Simulation summary

the barium indium antimonide BaIn₂Sb₄ (Pmn2₁) was studied in r2SCAN, where its magnetization M equals 0.00 Bohr magnetons per atom. Within r2SCAN+rVV10, the (221) face of tantalum manganese boride Ta₂MnB₂ (P4/mbm) is found to have a surface energy per unit area of 3.73 J/m². Within r2SCAN+rVV10, for the best-conducting or the mean polarisation, GaSnBi (Pnma) is found to have a lowest plasmon energy ħω_p (highest-conductivity or averaged polarization) of 13.56 eV. delafossite LaCuO2 (R-3m) was studied in r2SCAN+rVV10, where its volume equals 17.9 A^3/atom. When LaCuO2 (R-3m) is measured, the volume is 18.10 Å³/atom (diffraction). Within Boltzmann equation in r2SCAN+U, the copper magnesium vanadium oxide Cu₃MgV₄O₁₄ (P1) (remark: without scattering by spins) is found to have a r2SCAN+U Boltzmann-transport phonon thermal conductivity anisotropy factor (highest/lowest direction) at room temperature of 1.83, a lattice thermal conductivity along the least conductive direction at room temperature (BTE, r2SCAN+U) of 1.02 W m⁻¹ K⁻¹ and an average lattice thermal conductivity at room temperature (r2SCAN+U) of 1.55 W m⁻¹ K⁻¹. epsilon-Au₃In was studied in r2SCAN, where its magnetization M equals 0.00 Bohr magnetons per atom. Within r2SCAN+rVV10, the manganese hydride Mn₄H₇ (P2₁/m) (temperature: 300, grain: 20) (remark: without scattering by spins) is found to have a κL along the highest-κ direction at room temperature (r2SCAN, BTE) of 4.11 W m⁻¹ K⁻¹, an isotopically pure average lattice thermal conductivity at room temperature (r2SCAN, BTE) of 3.74 W m⁻¹ K⁻¹, a phononic thermal conductivity κph parallel to the crystallographic a axis at room temperature from the BTE at the r2SCAN level of 3.32 W m⁻¹ K⁻¹, a b-axis κl at room temperature obtained by solving the BTE with the r²SCAN functional of 4.11 W m⁻¹ K⁻¹ and a c-axis lattice thermal conductivity at room temperature from the Boltzmann transport equation with r2SCAN of 3.65 W m⁻¹ K⁻¹. Within r2SCAN+rVV10, the hafnium tin oxide HfSnO₄ (Cmmm) is found to have an energy separation to the next conduction band at the CBM of 1.99 eV, a minimum VB1–VB2 splitting over states near the VBM of 0.52 eV, a hole effective mass in the lightest direction of 1.70 mₑ, a maximum eigenvalue of the hole effective-mass tensor of 2.06 mₑ, an energy separation between the VBM and the opposite-spin valence band edge of 0.00 eV and a splitting between the top two valence bands at the VBM of 0.61 eV. the chromium vanadium molybdenum oxide CrVMoO₇ (P-1) was studied in Boltzmann equation in r2SCAN+U, where its κC/(κP + κC) at room temperature (r2SCAN+U phonon BTE) equals 18.19 % and its mean phonon Γ/ω at room temperature (r2SCAN+U BTE) equals 2.92 %. Within r2SCAN, the (150) surface of SrAg4Si2 (Cmmm) is found to have a WF of 3.72 eV. Within r2SCAN, SnV2O6 (P-31m) is found to have a bulk modulus B0 of 225 GPa. Within r2SCAN+rVV10, In2Pb3Bi2 (Pnnm) is found to have a formation enthalpy of 0.09 eV/atom.